Simulation summary

crystal; space group; system; observed; method; remark; result
Mg3Ir2CuIn3; P-62m; Li substituting for Mg, 1 in 9; -; AM05; -; density of states within about 0.4 eV of the Fermi level 0.399 states/eV per atom
orthorhombic Ga6PAs4Sb; Pmm2; silicon substituting for arsenic (SiAs) (site 3 of 4), 1 in every 8 substituted; -; hybrid DFT (HSE06); -; "calculated widest gap near the Fermi level 1.010 eV; calculated gap between filled and empty levels 0.000 eV"
triclinic Cu4TeSeS2; P1; -; -; HSE12s; -; density of states within about 0.4 eV of the Fermi level 0.079 states/eV per atom
(11-20)-oriented trigonal Ga2Ni2LaMg surface; P-3m1; d_slab = 4.2 Å; -; vdW-DF-C09; -; work function 3.43 eV
cubic WScRa2O6; Fm-3m; niobium substituting for tungsten (NbW), 1 in every 4 substituted; -; DFT (r2SCAN); -; density of states within about 0.4 eV of the Fermi level 0.258 states/eV per atom
(11-20)-oriented hexagonal BiAgBa surface; P63/mmc; d_slab = 9.8 Å; -; HSEsol; -; calculated smallest direct gap 0.792 eV
cubic RuTiK2O6; Fm-3m; neutral boron in an interstitial position (B_i), relative to the pure elements, supercell of 40 atoms; -; DFT (r2SCAN); doubtful; formation energy -3.41 eV
monoclinic zirconium monosilicide (ZrSi); C2/c; -; ZrSi (Cmcm): volume = 17.49 Å³/atom (diffraction); DFT (r2SCAN); -; volume 17.6 Å³ per atom
tetragonal BeCa2N2; I4/mmm; oxygen substituting for nitrogen (ON), 1 in every 10 substituted; -; hybrid DFT (HSE06); doubtful: it includes the strain energy of another functional's geometry; substitution energy -2.28 eV
GaAlS3; Pnma; (010) surface, 3.6 Å film; -; DFT (r2SCAN); -; electron affinity 3.71 eV
rhombohedral Al2Mo4WTa; R-3m; -; -; DFT (PBEsol); -; density of states within about 0.4 eV of the Fermi level 0.926 states/eV per atom
LaFeAl4; Pmma; (001) surface, 20.7 Å film; -; DFT-LDA; -; work function 3.25 eV